Calculated properties

tetragonal Mg4Y5Ag (P4/mmm, No. 123), substitutional Hf impurity at the Y site (site 3 of 3), site fraction 1/20
functional: HISS
density of states within about 0.4 eV of the Fermi level: 0.712 states/eV per atom

monoclinic FeCoNi2B2 (Cm, No. 8), substitutional Ir impurity at the Co site, site fraction 1/6
functional: r²SCAN+rVV10
density of states within about 0.4 eV of the Fermi level: 0.641 states/eV per atom
spin polarisation near the Fermi level: -55.26 %
largest spin moment on one atom: 2.774 μB

orthorhombic NbCo3Ni3Al (Amm2, No. 38), substitutional Sn impurity at the Al site, site fraction 1/4
functional: r²SCAN+rVV10
density of states within about 0.4 eV of the Fermi level: 0.710 states/eV per atom
spin polarisation near the Fermi level: -42.68 %
net spin moment of the cell: 15 μB
largest spin moment on one atom: 1.440 μB

monoclinic La2CeSn3Bi6 (C2/m, No. 12)
functional: PBEsol+SOC
density of states within about 0.4 eV of the Fermi level: 1.004 states/eV per atom

monoclinic Cu2ZnSnSe3Te (Cm, No. 8)
functional: DFT (r2SCAN)
density of states within about 0.4 eV of the Fermi level: 0.124 states/eV per atom

InMnTiS3 (Cmcm)
functional: DFT-PBEsol
remark: not the ground state
density of states within about 0.4 eV of the Fermi level: 0.551 states/eV per atom
spin polarisation near the Fermi level: -31.45 %
largest spin moment on one atom: 2.678 μB

tetragonal Pd9CuIn2 (P4/mmm, No. 123), neutral Pd-site vacancy (site 1 of 4), supercell size: 24 atoms
functional: HISS
density of states within about 0.4 eV of the Fermi level: 0.429 states/eV per atom

hexagonal K2Mo3As3 (P-6m2, No. 187)
functional: r²SCAN+D3(BJ)
density of states within about 0.4 eV of the Fermi level: 0.492 states/eV per atom

hexagonal WN (P-6m2, No. 187), substitutional Re impurity at the W site, site fraction 1/18
functional: hybrid DFT (HSE06)
density of states within about 0.4 eV of the Fermi level: 0.334 states/eV per atom

tetragonal Ti2ZnGa (P4/mmm, No. 123), neutral Ga-on-Zn antisite defect, supercell size: 32 atoms
functional: DFT-PBEsol
density of states within about 0.4 eV of the Fermi level: 0.840 states/eV per atom

monoclinic Ti3Ta3Si4 (C2, No. 5), substitutional Sb impurity at the Si site (site 3 of 3), site fraction 1/12
functional: rev-vdW-DF2
density of states within about 0.4 eV of the Fermi level: 0.391 states/eV per atom

rhombohedral Mg3RhZn8 (R3m, No. 160), substitutional Sn impurity at the Zn site (site 3 of 4), Sn doping level: 12.5%
functional: hybrid DFT (HSE06)
remark: doubtful
density of states within about 0.4 eV of the Fermi level: 0.254 states/eV per atom

TaSnPt2Se8 (Pm)
functional: HSE06+D3(BJ)
density of states within about 0.4 eV of the Fermi level: 0.195 states/eV per atom

tetragonal MgScZr2C (P4/mmm, No. 123), substitutional Si impurity at the C site, site fraction 1/6
functional: BEEF-vdW
density of states within about 0.4 eV of the Fermi level: 0.781 states/eV per atom

W2RuB2 (P4/mbm), neutral B vacancy, 30-atom cell
functional: DFT-PBEsol
density of states within about 0.4 eV of the Fermi level: 0.613 states/eV per atom

trigonal V10Ge7 (P-31m, No. 162), substitutional Al impurity at the Ge site (6-fold site), Al doping level: 7.14%
functional: optPBE-vdW
density of states within about 0.4 eV of the Fermi level: 0.806 states/eV per atom

hexagonal BaPd6Sb4 (P-6m2, No. 187), substitutional Ge impurity at the Sb site (9-fold site), site fraction 1/12
functional: hybrid DFT (HSE06)
density of states within about 0.4 eV of the Fermi level: 0.373 states/eV per atom

FePt2Ni (P4/mmm), Cd substituting for Fe, 1 in 8
functional: DFT (r2SCAN)
density of states within about 0.4 eV of the Fermi level: 0.556 states/eV per atom
spin polarisation near the Fermi level: -50.96 %
net spin moment of the cell: 37.5 μB
largest spin moment on one atom: 3.520 μB

rhombohedral Sc4AgCu2Zn (R-3m, No. 166), neutral Zn-on-Ag antisite defect, supercell size: 32 atoms
functional: r²SCAN+SOC
density of states within about 0.4 eV of the Fermi level: 0.744 states/eV per atom

Pd5Ag2 (C2/c)
functional: DFT (LDA)
density of states within about 0.4 eV of the Fermi level: 1.368 states/eV per atom

orthorhombic PtAg2Hg2Cu3 (Pmmm, No. 47)
functional: r²SCAN-L
density of states within about 0.4 eV of the Fermi level: 0.303 states/eV per atom

Fe3Ni5 (R3m), Al substituting for Ni (site 1 of 5), 20% Al
functional: DFT-PBEsol
density of states within about 0.4 eV of the Fermi level: 1.273 states/eV per atom
spin polarisation near the Fermi level: -37.94 %
net spin moment of the cell: 7.935 μB
largest spin moment on one atom: 2.383 μB

tetragonal VNi5P (P4/mmm, No. 123)
functional: DFT (r2SCAN)
density of states within about 0.4 eV of the Fermi level: 0.695 states/eV per atom
spin polarisation near the Fermi level: 47.84 %
largest spin moment on one atom: 1.265 μB

Cr2AlC (R3m), Ti substituting for Cr (site 2 of 2), 1 in 14
functional: vdW-DF2
density of states within about 0.4 eV of the Fermi level: 0.823 states/eV per atom

hexagonal Nb5Si3 (P63/mcm, No. 193), substitutional In impurity at the Si site, site fraction 1/12
functional: hybrid DFT (HSE06)
remark: doubtful: the average over energy may be far from the value at the Fermi level itself, and can even change the other way
density of states within about 0.4 eV of the Fermi level: 0.413 states/eV per atom

hexagonal W2N3 (P63/mmc, No. 194), substitutional O impurity at the N site (3-fold site), site fraction 1/24
functional: SCAN+rVV10
density of states within about 0.4 eV of the Fermi level: 0.329 states/eV per atom

tetragonal ScRuPtSn (I-4m2, No. 119), neutral Pt-on-Sn antisite defect, supercell size: 32 atoms
functional: DFT (r2SCAN)
density of states within about 0.4 eV of the Fermi level: 0.364 states/eV per atom

trigonal Mo2V2S3Te5 (P3m1, No. 156)
functional: r²SCAN+rVV10
density of states within about 0.4 eV of the Fermi level: 0.228 states/eV per atom
spin polarisation near the Fermi level: 2.84 %
largest spin moment on one atom: 1.110 μB

monoclinic CsSnSb (C2/m, No. 12), neutral Sb-site vacancy, supercell size: 36 atoms
functional: hybrid DFT (HSE06)
density of states within about 0.4 eV of the Fermi level: 0.141 states/eV per atom

A15 Ta3Sn
functional: HISS
density of states within about 0.4 eV of the Fermi level: 0.717 states/eV per atom

NbPd2Al (P4/mmm), Si substituting for Al, 1 in 8
functional: DFT (r2SCAN)
remark: doubtful: the average over energy may be far from the value at the Fermi level itself, and can even change the other way
density of states within about 0.4 eV of the Fermi level: 0.589 states/eV per atom

gamma′-Ni3Al (Pm-3m)
functional: WC
density of states within about 0.4 eV of the Fermi level: 0.944 states/eV per atom
spin polarisation near the Fermi level: -28.08 %
largest spin moment on one atom: 0.254 μB
experimental value: ordered moment 0.075 μB (cubic Cu3Au type (L1_2), for Ni, magnetisation)